Computed values

rutile germanium oxide (No. 136) was studied in HSE06@PBE, where its calculated E$_g$ equals 3.8 eV. When it is measured, the band gap is 4.68 eV (rutile, 10 K, optical absorption). Within HSE06@PBE, a two-dimensional structure of indium monosulfide (No. 194) (layer count 2) is found to have a calculated E$_g$ of 2.2 eV. In experiments on bulk InS (orthorhombic, Pnnm), the band gap is 1.9 eV. PdSeS (No. 29) was studied in r2SCANh, where its calculated E$_g$ equals 1.4 eV. Measurements on PdSeS (PdS2 type) find a band gap of 0.65 eV. Within PBE, the (100) surface of MgZn (Pmmn) (7.8 Å film) is found to have a calculated E$_g$ of 0.0 eV. Experimentally, bulk MgZn (phase not stated) has a band gap of 0 eV (metallic, no gap). Within HSE06@PBE, a two-dimensional structure of ZrSSe (No. 156) (layer count 5) is found to have a calculated E$_g$ of 1.3 eV. In experiments on bulk ZrSSe (alloy, P-3m1), the band gap is 1.32 eV (optical absorption). Within HSE06@PBE, the Na$_4$OBr$_2$(001) surface (No. 139) (film thickness 21.8 Å) is found to have a calculated E$_g$ of 3.8 eV. MgZnO$_2$ (No. 156) was studied in HSE06@PBE, where its calculated E$_g$ equals 3.3 eV. When Mg0.5Zn0.5O (alloy) is measured, the band gap is 4.5 eV (film). Within PBEsol, the CsCl-type cesium hydride(110) surface (film thickness 10.9 Å) is found to have a calculated E$_g$ of 2.1 eV. Experiment gives CsH (Fm-3m) a band gap of 4.4 eV (at zero pressure). A sheet of 1T-SnSe2 (P-3m1) (3 layers) was studied in LDA, where its calculated E$_g$ equals 0.5 eV. Experiment gives bulk SnSe2 (P-3m1) a band gap of 1.02 eV. The (110) surface of MgO (Fm-3m) (13.4 Å film) was studied in LDA, where its calculated E$_g$ equals 2.2 eV. As measured, bulk MgO (rocksalt, Fm-3m) has a band gap of 7.5 eV (direct). Within GLLB-SC, the Cd$_2$ZnSTe$_2$(010) surface (No. 8) (film thickness 8.8 Å) is found to have a calculated E$_g$ of 2.8 eV. the orthorhombic calcium chloride(010) surface (No. 58) (film thickness 12.8 Å) was studied in HSE06@PBE, where its calculated E$_g$ equals 6.7 eV. In the lab, bulk CaCl2 (Pnnm) shows a band gap of 10.5 eV (single crystal, XPS and quantum yield). A sheet of HfPtSeSTe2 was studied in rSCAN, where its calculated E$_g$ equals 0.0 eV. A two-dimensional structure of W$_2$S$_3$Se (No. 12) (1 layer thick) was studied in r2SCAN+D3(BJ)-ATM, where its calculated E$_g$ equals 1.9 eV. SnGeI4 (P2/m) was studied in HSE06@PBE, where its calculated E$_g$ equals 2.3 eV. Si$_2$GeO$_6$ (No. 21) was studied in HSEsol, where its calculated E$_g$ equals 6.5 eV. The (110) surface of zinc-blende GaAs (F-43m) (8.0 Å film) was studied in HSE03, where its calculated E$_g$ equals 1.4 eV. As measured, bulk GaAs (zincblende, F-43m) has a band gap of 1.43 eV. The (110) surface of TiAu4 (I4/m) (9.1 Å film) was studied in r²SCAN, where its calculated E$_g$ equals 0.0 eV. the Sn$_2$SeTe(11$\bar{2}$0) surface (No. 166) (film thickness 8.7 Å) was studied in PBE, where its calculated E$_g$ equals 0.6 eV. Within PBE, Cu$_3$InGa$_2$S$_3$Se$_3$ (No. 157) is found to have a calculated E$_g$ of 0.0 eV. SnCSi$_{22}$ (No. 1) was studied in GFN1-xTB (tight binding), where its calculated E$_g$ equals 0.4 eV. W$_3$MoS$_4$Te$_4$ (No. 6) was studied in GW (G₀W₀@PBE), where its calculated E$_g$ equals 0.9 eV. Cs$_2$Tl$_2$Cl$_3$F$_3$ (No. 160) was studied in PBEsol, where its calculated E$_g$ equals 1.9 eV. Within LDA, zirconium oxide (No. 137) is found to have a calculated E$_g$ of 3.9 eV. Experimentally, it has a band gap of 5.8 eV (tetragonal).